Compound & Symmetry & System & Theory & Remark & Result & measured \\
\hline
BaSc2Al2O7 & P63/m & at 4.5 GPa & DFT (r2SCAN) & - & average volume per atom 13.1 Å³ per atom & - \\
BaSrCo$_{4}$C$_{4}$ & #97 & - & hybrid DFT (HSE06) & - & average volume per atom 16.6 Å³ per atom & - \\
Cd2Zn5Te7 & R3m & +1% biaxial strain in the (0001) plane & OFR2 & - & calculated E$_{g}$ (direct) 1.027 eV & - \\
MgCu4Sn-type MgYNi$_{4}$ & - & - & DFT-LDA & - & density of states N(E) averaged over approximately E$_{F}$ ± 0.2 eV 0.867 states/eV per atom & - \\
NpNi$_{2}$ & #166 & +1.5% uniaxial deformation along [0001] & DFT (PBEsol) & doubtful: the result may have an error that comes from the set-up or the analysis & highest spin moment of any atom 2.988 μ_B & - \\
Mg$_{3}$Be$_{2}$Se$_{2}$Te$_{3}$ & #44 & - & MACE-MPA-0 (machine-learned potential) & - & average volume per atom 26.7 Å³ per atom & - \\
YLa2O4Cl & P4/mmm & - & HSE12s & - & calculated E$_{g}$ (direct) 4.673 eV & - \\
BeCdSeTe & #115 & - & DFT-LDA & - & enthalpy of formation -0.45 eV per atom & - \\
Ru$_{7}$Ga$_{3}$ & #12 & - & DFT (r2SCAN) & - & Debye temperature Θ$_{D}$ from the average sound velocity 392.4 K & - \\
Ta$_{6}$Mo & #139 & -4.5% (110) biaxial strain & DFT (PBEsol) & - & density of states N(E) averaged over approximately E$_{F}$ ± 0.2 eV 1.119 states/eV per atom; strain energy 74.61 meV atom⁻¹; mean biaxial stress (tension positive) -16.29 GPa & - \\
CIF$_{3}$ & #36 & +0.75% (010) biaxial strain & SevenNet-0+D3(BJ) (machine-learned potential) & - & average volume per atom 20.1 Å³ per atom & - \\
wurtzite MgS & - & - & TM & - & average volume per atom 22.4 Å³ per atom & MgS (Fm-3m): volume = 17.61 Å³/atom (diffraction) \\